{"formula": "Cd2Si2AsP3", "sg": "C2", "xc": "evGW@r2SCAN", "calculated minimum direct band gap [eV]": 1.858}
{"formula": "NaBaP", "sg": "P4/nmm", "xc": "HSE06", "calculated minimum direct band gap [eV]": 1.238}
{"formula": "SrGeAs2O8", "sg": "C2/m", "xc": "HSE06", "calculated minimum direct band gap [eV]": 5.152, "direction-averaged hole mass mh (harmonic mean) [m₀]": 1.898, "polycrystalline shear modulus in the Voigt-Reuss-Hill approximation [GPa]": 49.35, "modulus of elasticity (Hill average) [GPa]": 120.1, "Poisson's ratio (Hill)": 0.217, "aggregate compressional wave velocity VP [km s⁻¹]": 5.477}
{"formula": "LiCdPSe4", "sg": "I-4", "xc": "BEEF-vdW", "calculated minimum direct band gap [eV]": 2.056}
{"formula": "LiAl2S3I", "sg": "Cm", "xc": "RS-DDH", "calculated minimum direct band gap [eV]": 3.908}
{"formula": "Sc2GaAlN4", "sg": "P4/mmm", "case": "+2.4% biaxial strain in the (001) plane", "xc": "r2SCAN", "calculated minimum direct band gap [eV]": 1.154}
{"formula": "In6PAs5", "sg": "P3m1", "xc": "HSE03", "calculated minimum direct band gap [eV]": 0.396}
{"formula": "In2AlP2As", "sg": "I-4m2", "case": "-1.6% biaxial strain in the (001) plane", "xc": "M06-SX", "calculated minimum direct band gap [eV]": 1.865}
{"formula": "Na2In2Se3Te", "sg": "C2", "xc": "AK13", "calculated minimum direct band gap [eV]": 2.825}
{"formula": "RbClF", "sg": "I4/mmm", "xc": "MS-PBEl", "calculated minimum direct band gap [eV]": 3.610}
{"formula": "MgVAsO2F8", "sg": "Cm", "case": "on the lattice of MgNbVO2F8", "xc": "HSE06+D3(BJ)", "calculated minimum direct band gap [eV]": 3.926}
{"formula": "BaMg3Te4", "sg": "P6_3/mmc", "xc": "HSE06", "calculated minimum direct band gap [eV]": 2.035}
{"formula": "RbInSe", "sg": "Cmcm", "case": "+1% uniaxial strain along [010]", "xc": "r2SCANh", "calculated minimum direct band gap [eV]": 0.574}
{"formula": "Rb2Li2SSe", "sg": "P4mm", "case": "on the lattice of K2Li2SSe", "xc": "CAM-B3LYP", "calculated minimum direct band gap [eV]": 6.841}
{"formula": "Cs2PoBrCl5", "sg": "I4mm", "case": "+3% biaxial strain in the (100) plane, other dimensions held", "xc": "r2SCAN", "calculated minimum direct band gap [eV]": 3.701}
{"formula": "Ga5P4As", "sg": "Imm2", "xc": "HSEsol", "calculated minimum direct band gap [eV]": 2.167, "measured": "GaP0.8As0.2 (alloy, F-43m): smallest direct gap = 2.44 eV (polycrystal, 1e+17 carriers per cm³, 300 K, electroreflectance)"}
{"formula": "Ca2Pb3O8", "sg": "C2/m", "xc": "HISS+SOC", "calculated minimum direct band gap [eV]": 3.276}
{"formula": "K5PS", "sg": "P4/mmm", "xc": "DD-r2SCANH", "calculated minimum direct band gap [eV]": 1.853}
{"formula": "NaCl-type MgTe", "xc": "LDA+SOC", "remark": "doubtful: the gap is so narrow that the bands may be crossed or inverted", "calculated minimum direct band gap [eV]": 1.685, "measured": "MgTe (F-43m): band gap = 3.5 eV (quoted in the Experimental column of Table 1)"}
{"formula": "GeS", "sg": "Cmc2_1", "xc": "HSE06", "calculated minimum direct band gap [eV]": 1.595, "measured": "GeS (Pnma): smallest direct gap = 1.59 eV (single crystal, 295 K, photoreflectance)"}
{"formula": "Ba2GaTaO6", "sg": "Fm-3m", "xc": "DSH", "calculated minimum direct band gap [eV]": 6.404}
{"formula": "tetragonal CHN", "sg": "I4mm", "xc": "TASK", "calculated minimum direct band gap [eV]": 8.576}
{"formula": "CsC", "sg": "Immm", "xc": "LDA", "calculated minimum direct band gap [eV]": 2.838}
{"formula": "ZrSi2C3", "sg": "Imm2", "case": "-3.6% biaxial strain in the (100) plane", "xc": "LDA", "remark": "doubtful: the gap is so narrow that the bands may be crossed or inverted", "calculated minimum direct band gap [eV]": 0.089}
{"formula": "Rb2TeSOF4", "sg": "Cm", "xc": "PBEsol", "calculated minimum direct band gap [eV]": 1.985}
{"formula": "GeSiC2", "sg": "P-4m2", "case": "at 2 GPa", "xc": "GW (G0W0 from r2SCAN)", "calculated minimum direct band gap [eV]": 2.781}
{"formula": "GeSi3", "sg": "Cmcm", "case": "-2.25% biaxial strain in the (001) plane, other dimensions held", "xc": "HSE06", "calculated minimum direct band gap [eV]": 0.921}
{"formula": "Cu2SnBr6", "sg": "R-3", "case": "at 4 GPa", "xc": "HSE06+D3", "calculated minimum direct band gap [eV]": 1.832}
{"formula": "Ba2Cu2Cd2S5", "sg": "C2/m", "xc": "HSE06", "calculated minimum direct band gap [eV]": 2.193, "measured": "band gap = 2.21 eV (UV-vis diffuse reflectance)"}
{"formula": "ScGaAlN3", "sg": "P6_3mc", "xc": "LDA", "calculated minimum direct band gap [eV]": 3.002}
{"formula": "Ba4BiSb3O10", "sg": "P1", "xc": "HSE06", "calculated minimum direct band gap [eV]": 2.873}
{"formula": "CdAg2ZrS4", "sg": "I-4", "case": "on the lattice of CdAg2TiS4", "xc": "AM05", "calculated minimum direct band gap [eV]": 1.936}